L10 PdZn (space group P4/mmm) by r²SCAN -> CIE 1976 lightness 78, a* coordinate in CIELAB color space 6, yellowness (b*) 6, CIE 1976 a,b chroma 9
Rh4ZnSi2 (space group P4/mmm) by r²SCAN -> formation energy per atom -0.76 eV per atom
TaSn2 (space group Fddd) by r²SCAN -> volume per atom 22.4 Å^3/atom [experiment: volume = 22.04 Å³/atom (diffraction)]
Al2SnS4 (space group Cccm) by r²SCAN shifted to the HSE06 gap -> refractive index along the a axis at 589 nm 2.66, refractive index along the b axis at 589 nm 2.86, index of refraction for c-polarized light (589 nm) 2.78
La2ZrN2Te2 (space group I4/mmm) by r²SCAN -> G-modulus 49.0 GPa, elastic modulus (E) 117 GPa, Poisson's ratio ν 0.20, crystallographic density D_x 6.73 g/cm^3, bulk modulus under hydrostatic loading 43.5 GPa, universal anisotropy index A^U 2.8
Tl3TmSc2Se6 (space group C2/m) by r²SCAN+rVV10 shifted to the HSE06 gap -> refractive index along the a axis at 589 nm 3.15, refractive index along the b axis at 589 nm 3.16, RI (λ = 589 nm, ⊥ ab plane) 3.39
Sc6C2ON2 (space group C2/m) by r²SCAN (remark: metallic, and in good metals electrons carry most of the heat) -> Pugh ratio (K/G) 1.26, longitudinal wave velocity 9.03 km/s, transverse acoustic velocity 5.60 km/s, average sound speed v_avg 6.17 km/s, T_D 779 K, κ_ph,min 2.0 W m⁻¹ K⁻¹
CoAl5 (space group I4/mcm) by r²SCAN -> real permittivity ε′ at 633 nm 8.8, imaginary permittivity ε″ at 633 nm 33
KNa2NpCl6 (space group R3) by r²SCAN+rVV10 shifted to the HSE06 gap -> RI at 589 nm (polarization ⊥ c) 1.63, index of refraction for c-polarized light (589 nm) 1.65
Zr2RhGa2 (space group C2/m) by r²SCAN -> DOS(E_F) 0.56 per eV per atom
Zn2Ga6Sn (space group C2/m) by r²SCAN -> CIE 1976 lightness 93, a* coordinate in CIELAB color space 1, yellowness (b*) -1, CIE 1976 a,b chroma 1
Ag8MnSe6 (space group Pmn2_1) by HSE -> computed single-spin-channel band gap 1.38 eV
Ac5Bi2O10Cl (space group C2/m) by r²SCAN -> conduction-band effective mass 1.70 m_0
Bi8AuAsCl9 (space group P2_1/c) by r²SCAN+rVV10 -> avg. Bader charge (Bi) 0.87 e, avg. Bader charge (Au) -0.59 e, avg. Bader charge (As) -0.45 e, avg. Bader charge (Cl) -0.66 e
BeTe (space group P42/mnm) by HSE -> computed min. direct gap 2.94 eV, computed E_gap with SO coupling 2.36 eV, computed smallest same-k valence-to-conduction gap with SOC 2.62 eV [experiment: BeTe (F-43m): smallest direct gap = 4.2 eV, band gap = 2.8 eV]
Pt2Cu3 (space group C2/m) by r²SCAN -> elastic constant C44 82.1 GPa, elastic constant C55 47.5 GPa, elastic constant C66 75.4 GPa, elastic constant C15 30.7 GPa, elastic constant C25 -0.2 GPa, elastic constant C35 -17.9 GPa